Calculated properties

Compound  Space group  experiment  Method  Remark  Result
NaI (sodium iodide)  Fm-3m, cubic  shear modulus = 8.59 GPa, Young's modulus = 22 GPa, C11 = 30.3 GPa (295 K), C12 = 9.12 GPa (cubic, single crystal), C44 = 7.37 GPa (single crystal, 293 K, ultrasonic), Poisson's ratio = 0.272 (NaCl structure, polycrystal, 298 K, Voigt-Reuss-Hill average of single-crystal constants, from single-crystal elastic constants)  GGA-PBEsol  -  Hill shear modulus 9.21 GPa; modulus of elasticity (Hill average) 23.47 GPa; single-crystal elastic constant C11 36.61 GPa; single-crystal elastic constant C12 7.63 GPa; single-crystal elastic constant C44 6.75 GPa; νH 0.274
ordered LiI0.75Cl0.25  Pm-3m, cubic  -  PET-OMAD-S (machine-learned potential)  -  Hill shear modulus 15.72 GPa; modulus of elasticity (Hill average) 39.05 GPa; highest phonon frequency at q = 0 for the cell used in the calculation 243.9 cm-1; νH 0.242; polycrystalline longitudinal sound velocity 3.447 km/s; vt (polycrystal) 2.011 km/s
zinc-blende aluminum nitride  -  AlN (P63mc): shear modulus = 126 GPa (ceramic, hot-pressed), Young's modulus = 300 GPa (ceramic, 95% purity, zero open porosity)  GGA-PBEsol  -  Hill shear modulus 119.5 GPa; modulus of elasticity (Hill average) 299.5 GPa; single-crystal elastic constant C11 287.9 GPa; single-crystal elastic constant C12 158.9 GPa; single-crystal elastic constant C44 180.5 GPa
tetragonal PdO  P42/mmc  -  GGA-PBE  -  Hill shear modulus 35.18 GPa; modulus of elasticity (Hill average) 98.23 GPa; single-crystal elastic constant C11 211.9 GPa; single-crystal elastic constant C12 91.25 GPa; single-crystal elastic constant C13 141.6 GPa; single-crystal elastic constant C33 305.4 GPa
RbTlO2  R-3m, rhombohedral  -  GGA-PBEsol  -  Hill shear modulus 29.60 GPa; modulus of elasticity (Hill average) 79.13 GPa; single-crystal elastic constant C11 126.0 GPa; single-crystal elastic constant C12 78.44 GPa; single-crystal elastic constant C13 46.58 GPa
HfZrCSi  P4/mmm, tetragonal  -  MACE-MPA-0 (machine-learned potential)  -  Hill shear modulus 96.16 GPa; modulus of elasticity (Hill average) 238.5 GPa; single-crystal elastic constant C11 275.6 GPa; single-crystal elastic constant C12 154.1 GPa; single-crystal elastic constant C13 44.77 GPa; single-crystal elastic constant C33 340.1 GPa
NaCl-type cesium hydride  -  -  GGA-PBE  -  Hill shear modulus 6.89 GPa; modulus of elasticity (Hill average) 16.55 GPa; single-crystal elastic constant C11 21.22 GPa; single-crystal elastic constant C12 3.21 GPa; single-crystal elastic constant C44 5.75 GPa
antifluorite lithium sulphide  Fm-3m, cubic  -  PET-OMAD-S (machine-learned potential)  -  Hill shear modulus 31.25 GPa; modulus of elasticity (Hill average) 73.42 GPa; single-crystal elastic constant C11 78.80 GPa; single-crystal elastic constant C12 17.05 GPa; single-crystal elastic constant C44 31.50 GPa; highest phonon frequency at q = 0 for the cell used in the calculation 496.3 cm-1
zinc-blende GaAs  F-43m  shear modulus = 46.6 GPa, Young's modulus = 116 GPa, C11 = 122.1 GPa (zincblende), C12 = 53.8 GPa (cubic, single crystal), C44 = 59.4 GPa (at room temperature, on a single crystal)  GGA-PBEsol  -  Hill shear modulus 43.27 GPa; modulus of elasticity (Hill average) 107.6 GPa; single-crystal elastic constant C11 109.8 GPa; single-crystal elastic constant C12 49.69 GPa; single-crystal elastic constant C44 55.21 GPa
zinc-blende gallium(III) phosphide  F-43m, cubic  shear modulus = 55.3 GPa (isotropic average of measured elastic constants), Young's modulus = 142 GPa, C11 = 141 GPa, C12 = 62 GPa (zincblende, 300 K), C44 = 70.5 GPa (single crystal, 298 K)  PET-OMAD-S (machine-learned potential)  -  Hill shear modulus 45.04 GPa; modulus of elasticity (Hill average) 113.4 GPa; single-crystal elastic constant C11 119.0 GPa; single-crystal elastic constant C12 58.14 GPa; single-crystal elastic constant C44 58.57 GPa; highest phonon frequency at q = 0 for the cell used in the calculation 355.4 cm-1
CsAu (cesium auride)  Pm-3m, cubic  -  AM05  -  Hill shear modulus 9.19 GPa; modulus of elasticity (Hill average) 22.51 GPa; single-crystal elastic constant C11 20.73 GPa; single-crystal elastic constant C12 10.02 GPa; single-crystal elastic constant C44 13.20 GPa
TaAs  Fdd2  -  PET-OMAD-S (machine-learned potential)  -  Hill shear modulus 91.50 GPa; modulus of elasticity (Hill average) 234.5 GPa; single-crystal elastic constant C11 288.5 GPa; single-crystal elastic constant C12 156.4 GPa; single-crystal elastic constant C13 127.0 GPa; single-crystal elastic constant C33 231.9 GPa
HfSiC2  P-4m2, tetragonal  -  vdW-DF-cx  -  Hill shear modulus 40.97 GPa; modulus of elasticity (Hill average) 114.0 GPa; single-crystal elastic constant C11 320.6 GPa; single-crystal elastic constant C12 63.02 GPa; single-crystal elastic constant C13 131.8 GPa; single-crystal elastic constant C33 278.9 GPa
InGaBAs3  Imm2, orthorhombic  -  PET-OMat-S (machine-learned potential)  -  Hill shear modulus 38.54 GPa; modulus of elasticity (Hill average) 97.72 GPa; νH 0.268; estimated Vickers hardness (empirical correlation) 5.820 GPa; polycrystalline longitudinal sound velocity 4.781 km/s; vt (polycrystal) 2.693 km/s
MoZr2C2N  P3m1, trigonal  -  PET-OMAD-S (machine-learned potential)  -  Hill shear modulus 147.5 GPa; modulus of elasticity (Hill average) 371.1 GPa; single-crystal elastic constant C11 442.1 GPa; single-crystal elastic constant C12 153.8 GPa; single-crystal elastic constant C13 175.3 GPa; single-crystal elastic constant C33 410.6 GPa
rock-salt rubidium iodide  Fm-3m, cubic  shear modulus = 4.9 GPa (polycrystal, 298 K), Young's modulus = 13 GPa (polycrystal, 298 K), C11 = 25.4 GPa (rock-salt), C12 = 3.82 GPa (cubic, single crystal, 300 K), C44 = 2.8 GPa (295 K), Poisson's ratio = 0.303 (isotropic average of measured elastic constants)  DFT-LDA  -  Hill shear modulus 6.23 GPa; modulus of elasticity (Hill average) 16.36 GPa; single-crystal elastic constant C11 37.59 GPa; single-crystal elastic constant C12 3.17 GPa; single-crystal elastic constant C44 2.64 GPa; νH 0.314
TiMoC  P3m1, trigonal  -  r²SCAN  doubtful: the cell is unstable against strain in DFT  Hill shear modulus 66.66 GPa; modulus of elasticity (Hill average) 182.5 GPa; single-crystal elastic constant C11 419.1 GPa; single-crystal elastic constant C12 165.7 GPa; single-crystal elastic constant C13 118.4 GPa; single-crystal elastic constant C33 438.9 GPa
parascandolaite (potassium magnesium trifluoride)  -  shear modulus = 48.8 GPa, C11 = 138.5 GPa (298 K, ultrasonic pulse superposition), C12 = 44.1 GPa (298 K, ultrasonic pulse superposition), C44 = 49.83 GPa, Poisson's ratio = 0.234 (cubic perovskite, 298 K, Hill average of single-crystal elastic constants, ultrasonic pulse)  GGA-PBE  -  Hill shear modulus 43.06 GPa; modulus of elasticity (Hill average) 106.3 GPa; single-crystal elastic constant C11 122.5 GPa; single-crystal elastic constant C12 38.62 GPa; single-crystal elastic constant C44 43.83 GPa; νH 0.234
ordered CdSe0.75S0.25  P-43m, cubic  -  GGA-PBEsol  -  Hill shear modulus 15.60 GPa; modulus of elasticity (Hill average) 42.73 GPa; highest phonon frequency at q = 0 for the cell used in the calculation 256.4 cm-1; energy of mixing ΔE_mix (reference states: CdS and CdSe, both in space group F-43m) 4.228 meV per atom; νH 0.369; polycrystalline longitudinal sound velocity 3.715 km/s
ordered Mg0.5Zn0.5O  P4/mmm, tetragonal  -  GGA-PBEsol  -  Hill shear modulus 96.42 GPa; modulus of elasticity (Hill average) 244.2 GPa; highest phonon frequency at q = 0 for the cell used in the calculation 498.5 cm-1; energy of mixing ΔE_mix (reference states: MgO and ZnO, both in space group Fm-3m) -8.209 meV per atom; νH 0.267; polycrystalline longitudinal sound velocity 7.571 km/s
KBiS2  R-3m  -  GGA-PBEsol  -  Hill shear modulus 24.55 GPa; modulus of elasticity (Hill average) 61.56 GPa; single-crystal elastic constant C11 80.73 GPa; single-crystal elastic constant C12 22.46 GPa; single-crystal elastic constant C13 26.42 GPa
ordered AlP0.5Sb0.5  P-4m2, tetragonal  -  GGA-PBEsol  -  Hill shear modulus 35.98 GPa; modulus of elasticity (Hill average) 91.65 GPa; single-crystal elastic constant C11 123.6 GPa; single-crystal elastic constant C12 28.75 GPa; single-crystal elastic constant C13 50.50 GPa
gersdorffite (nickel sulfarsenide)  P213, cubic  -  PET-OMAD-S (machine-learned potential)  -  Hill shear modulus 64.80 GPa; modulus of elasticity (Hill average) 164.6 GPa; single-crystal elastic constant C11 224.1 GPa; single-crystal elastic constant C12 66.92 GPa; single-crystal elastic constant C44 56.94 GPa; νH 0.270
rock-salt CsCl  Fm-3m  CsCl (Pm-3m): shear modulus = 10 GPa; CsCl (cubic, Pm-3m): Young's modulus = 25 GPa (polycrystal, 293 K)  DFT-LDA  -  Hill shear modulus 7.49 GPa; modulus of elasticity (Hill average) 19.93 GPa; single-crystal elastic constant C11 47.11 GPa; single-crystal elastic constant C12 5.83 GPa; single-crystal elastic constant C44 3.19 GPa; highest phonon frequency at q = 0 for the cell used in the calculation 120.3 cm-1